Computed values

| Compound | Space group | System | Method | Theoretical bandgap [eV] | observed |
|---|---|---|---|---|---|
| orthorhombic IrTiO₄ | Pmmm, orthorhombic | - | PBEsol | 0.00 | - |
| orthorhombic HgMgCd₄Se₄Te₂ | Pmm2, orthorhombic | - | mTASK | 1.52 | - |
| monoclinic Co₃FeSi₂ | C2/m, monoclinic | at 7.5 GPa | HSE12s | 0.00 | - |
| face-centered cubic iridium | - | - | MS2 | 0.00 | band gap = 0 eV (a metal, no gap) |
| rhombohedral SrRaSTe | R3m, rhombohedral | - | HSE06 | 2.50 | - |
| Kr | R-3m | - | SCAN0 | 9.78 | Kr (solid, Fm-3m): band gap = 11.7 eV |
| triclinic C₂₂H₁₂Te₄ | P1̄, triclinic | - | r²SCAN+rVV10 | 0.92 | - |
| cubic AuIF₆ | Fm3̄m, cubic | - | WC | 0.49 | - |
| monoclinic ZnCu₂Si₂ | C2/m, monoclinic | - | HSE06 | 0.00 | - |
| monoclinic CHN₅O₃ | Cc, monoclinic | uniaxial strain ε = -1.6% along [001] | mTASK | 4.33 | - |
| SnGeIn2O5 | P3m1 | - | r²SCAN | 0.40 | - |
| Ba3V2O8 | R-3m | +1% uniaxial strain along [1-100] | r²SCAN | 4.13 | unstrained Ba3V2O8 (R-3m): optical gap = 3.57 eV (powder, diffuse reflectance edge) |
| IrO2 | Pa-3 | at 10 GPa | vdW-DF-cx | 0.00 | IrO2 (rutile, P42/mnm) at ambient pressure: band gap = 0 eV (metallic, no gap) |
| orthorhombic AuRhTa₁₂Sb₂ | Pmm2, orthorhombic | - | LDA | 0.00 | - |
| monoclinic ReTa₄S₁₀ | Cm, monoclinic | - | rVV10 | 0.00 | - |
| monoclinic Pt₂TiS₅Se | Cm, monoclinic | uniaxial strain ∥ [100]: +1.5%, transverse dimensions constant | LDA | 0.54 | - |
| monoclinic Sn₄HfS₈Se₂ | C2/m, monoclinic | - | HSE06+D3(BJ) | 1.24 | - |
| monoclinic SnPt₂GeSe₂ | P2₁, monoclinic | (001) plane strained biaxially by -1.5% | HSE06 | 0.74 | - |
| Zn3Al4Ga | R-3m | - | HSE06 | 0.00 | - |
| rhombohedral InSbSe₂ | R3m, rhombohedral | in the InSbS₂ lattice | HSEsol | 0.00 | - |
| hexagonal B₂PN | P6̄m2, hexagonal | ordered, space group Pmm2, 0% unlike pairs | LDA | 0.35 | - |
| monoclinic AlAuLa | C2/m, monoclinic | - | HSE06 | 0.00 | - |
| rhombohedral In₄CuAu₂ | R3̄m, rhombohedral | - | WC | 0.00 | - |
| Hf6NO | R-3 | - | OFR2 | 0.00 | - |